DFT results

Formula	Symmetry	System	Functional	Remark	Theoretical electronic band gap [eV]	experimental value
YIrZn	No. 63	-	r2SCAN	-	0.00	-
Cr2Ga	No. 139	-	PBEsol	-	0.00	-
Zn8S5Te3	P3m1	-	LDA	doubtful: the gap is so narrow that the bands may be crossed or inverted	0.04	-
cubic CdTe	-	+1% biaxial strain in the (110) plane	r2SCAN	-	1.07	unstrained CdTe (β, F-43m): band gap = 1.44 eV (300 K)
InS	No. 58	-1.2% biaxial strain in the (100) plane	GLLB-SC	doubtful: the result may owe much to the strain of another method's geometry	2.73	unstrained InS (orthorhombic, Pnnm): band gap = 1.9 eV
AuCu5Al2	No. 139	-	PBEsol+D3(BJ)	-	0.00	-
MgCdS2	I-42d	-	PBEsol	-	2.10	-
chalcopyrite-type ZnSnP2	-	+1.6% uniaxial strain along [001], other dimensions held	HSE06	-	1.55	unstrained ZnSnP2 (chalcopyrite, I-42d): band gap = 1.6 eV
Y2BiO2	No. 139	+2.4% biaxial strain in the (100) plane	r2SCAN+SOC	-	0.00	unstrained Y2BiO2 (I4/mmm): band gap = 0 eV (a metal, no gap)
HfNF	No. 166	-	HSE06	-	3.64	-
K2TeBr4I2	I4/m	-	DD-r2SCANH	-	3.24	-
ZnWO4	P2/c	+2.4% uniaxial strain along [001], other dimensions held	evGW0@r2SCAN	-	4.87	-
MgCa3O4	No. 215	on the lattice of MgCd3O4	HSE06	-	4.63	-
In2Sb2TeSe5	Pm	-	HSE06+D3(BJ)	-	0.59	-
YLu3Zr2P6	No. 38	+1.5% biaxial strain in the (010) plane	HSE06	-	0.00	-
TaTi2C2N	P3m1	-	HSE06	-	0.00	-
Ga2Al3P5	No. 119	-	r2SCAN	-	1.87	-
CsRbGeBr4	No. 107	-1% biaxial strain in the (110) plane	HSEsol	-	1.63	-
Sc2SbO2	No. 139	-	OFR2	-	0.00	-
Pt3Au2	No. 164	+1% biaxial strain in the (11-20) plane	HSE06	-	0.00	-
GaAl3As2PSb	No. 6	+1% biaxial strain in the (001) plane, other dimensions held	HSE06	-	0.91	-
Sn7Si9	No. 160	on the lattice of Ge7Si9	HSE06	-	0.00	-
RbCdBiI6	No. 149	at 6 GPa	LDA	-	2.42	-
LiAgAl2	No. 123	on the lattice of PdAgAl2	HSEsol	-	0.00	-
Ba2SrCaBi2Br2	No. 160	-	HSE06	-	2.32	-
monoclinic BaCO3	P21/m	at 4 GPa	LC-ωPBE+SOC	-	12.08	-
Ba2SrZn	No. 99	-	vdW-DF3-opt2	-	0.00	-
Cr3Si-type Mo3Sn	-	+1.6% biaxial strain in the (110) plane, other dimensions held	r2SCAN	-	0.00	-
In2Ga2AsSb3	Pm	-	r2SCAN	-	0.00	-
Mg2C3	No. 12	-	WC	-	1.60	-
Ca4CdCuO6	C2/m	-	v2-sregTM	-	0.78	-
MgAl4As4Se	R3m	-	evGW0@r2SCAN	-	2.25	-